Simulation summary

Calculations on LiY2ZnIn2 (P-6m2) with PET-OMat-S (machine-learned potential) (remark: without LO-TO splitting) yield a highest optical phonon frequency at Γ of 390 cm-1.
With r²SCAN+rVV10, we obtain for LuAlO3 (Cm) a calculated electronic band gap of 4.7 eV.
With PBE, we obtain for ilmenite-type MgGeO3 (R-3) (on the lattice of MgCoO3) a C33 of 318.8 GPa, a C44 of 93.22 GPa, a VRH Poisson's ratio of 0.278, a longitudinal wave speed cL in a polycrystal of 8.258 km/s, a polycrystalline shear wave velocity of 4.577 km/s and a θD from elastic constants of 713.5 K. Experiment gives unstrained MgGeO3 (ilmenite structure, R-3) a longitudinal speed of sound of 7.97 km/s (polycrystal) and a transverse speed of sound of 4.21 km/s (polycrystal).
With PBEsol, we obtain for LuMnCo (Imma, no. 74) (at the lattice parameters of ScMnCo) a density of states within about 0.2 eV of the Fermi energy of 0.914 states/eV per atom, a spin polarization near the Fermi level of 9.63 % and a maximum local spin moment of 0.823 Bohr magnetons.
Calculations on NiN6H12O4 (C2/m, no. 12) with r²SCAN+rVV10 yield a cell volume per atom of 8 Å3/atom.
Calculations on LiTa2O5 (Pnma) with TPSS (remark: doubtful: a missing or small moment may come from starting with too little spin, or none) yield a density of states within about 0.4 eV of the Fermi energy of 0.311 states/eV per atom.
With r²SCAN, we obtain for Hg2Cd3S2Se3 (Cm, no. 8) (at the lattice parameters of Hg2Zn3S2Se3) a calculated electronic band gap of 0.4 eV.
With r²SCAN, we obtain for double perovskite Cs2AgInBr6 (Fm-3m) (at 4.5 GPa) a calculated electronic band gap of 0.5 eV. When Cs2AgInBr6 (Fm-3m) at ambient pressure is measured, the optical gap is 2.36 eV (powder, diffuse reflectance).
Calculations on half-Heusler TiCoAs (+4.5% shear, axes [001] and [110]) with PBEsol (remark: without LO-TO splitting) yield a highest optical phonon frequency at Γ of 304 cm-1.
Calculations on PtMnSi (F-43m, no. 216) with PBE yield a bulk modulus K of 139 GPa.
Calculations on alpha-AuO2F6 (4.5 GPa) with rev-vdW-DF2 (remark: doubtful: the average over energy may be far from the value at the Fermi level itself, and can even change the other way) yield a density of states within about 0.2 eV of the Fermi energy of 0.863 states/eV per atom.
With PET-MAD-S 1.6 (machine-learned potential), we obtain for K2AgBiSb2 (P-4m2, no. 115) (remark: doubtful: it relaxed to a cell whose proportions differ from the given one's by over 8%) a C44 of 7.67 GPa, a VRH Poisson's ratio of 0.335, a longitudinal wave speed cL in a polycrystal of 2.484 km/s, a polycrystalline shear wave velocity of 1.238 km/s and a θD from elastic constants of 126.5 K.
Calculations on ZrMoSi4 (P2, no. 3) ((010)-plane biaxial strain: +1.6%) with optB88-vdW yield a density of states within about 0.4 eV of the Fermi energy of 0.283 states/eV per atom.
With PET-OMAD-S (machine-learned potential), we obtain for wurtzite InN (P63mc) (+1.5% biaxial strain in the (0001) plane) a strain energy of 5.102 meV atom⁻¹ and an avg. in-plane stress (+ = tension) of 3.502 GPa.
Calculations on Y2ScInN4 (C2/m) with PBE yield a shortest N–X distance (X in the first shell) of 2.321 Å and a longest N–X distance (X = first-shell neighbor) of 2.439 Å.
With PBEsol, we obtain for Ca3Y3Sn2 (Pmmm, no. 47) a D_calc of 4.565 g/cm³, an average distance from each atom to its closest neighbor of 3.378 Å, a unit-cell parameter a of 4.735 Å, a unit cell dimension b of 4.819 Å, a c lattice constant of 9.953 Å and an average Y-site bond length (12 nearest neighbors) of 3.418 Å.